Computed values

At the HSE06@PBE level, BiInS3 (Cm) shows a theoretical E_gap of 1.91 eV. As measured, BiInS3 (Pnma) has a band gap of 1.3 eV (film, 500 nm, optical absorption).

According to GGA-PBEsol, the (100) surface of CeNi2Ge2 (I4/mmm) (8.2 Å film) has a theoretical E_gap of 0.00 eV. When bulk CeNi2Ge2 (I4/mmm) is measured, the band gap is 0 eV (a metal, no gap).